First-principles data

compound	symmetry	system	method	remark	result	experiment
Hf5Ga4Pb	P4/m	-	r²SCAN	-	magnetic moment 0.00 μ_B/atom	-
TiTaS4	C2/m	-	r2SCAN+rVV10	-	mass density 5.10 g/cm3; formation energy with respect to competing phases 1 meV atom⁻¹; cohesive energy per atom 5.63 eV/atom; DOS at EF 0.37 per eV per atom	-
tetragonal lanthanum vanadate	-	compare: elements	GGA-PBE	-	volume per atom (PBE) 15.48 Å3/atom; ΔEf (PBE) -3.056 eV/atom	LaVO4 (P21/c): volume 13.91 Å³/atom (diffraction)
Ti2B2H3	R-3m	-	r²SCAN	-	mass density 4.23 g/cm3; formation energy with respect to competing phases 144 meV atom⁻¹; cohesive energy per atom 4.68 eV/atom; DOS at EF 0.36 per eV per atom	-
Lu3Mg3Ga2B	P-62m	no spin	r²SCAN	-	volume 19.6 Å3/atom	-
Ti5WSi4	P4/mnc	nonmagnetic calculation	r²SCAN	-	mass density 5.98 g/cm3; cohesive energy per atom 5.77 eV/atom; DOS at EF 0.51 per eV per atom	-
Li2BeCl4	I-42m	-	HSEsol	-	calculated direct band gap 7.61 eV; mass density 1.84 g/cm3	-
LuNi3S4	Pm-3n	nonmagnetic calculation	r²SCAN	-	formation energy -0.93 eV/atom	-
LaZrF7	P21	-	r2SCAN+rVV10	the crystal is unstable	ΔE_hydrolysis (to HF) 0.61 eV per H₂O	-
silver bismuth tungstate	I-4	-	HSE	-	formation energy -1.69 eV/atom	-
FeAlCl6	R3	-	r2SCAN+rVV10	-	magnetic moment 0.00 μ_B/atom	-
Ba8Fe3N8	C2/m	-	r²SCAN	-	volume 22.2 Å3/atom	-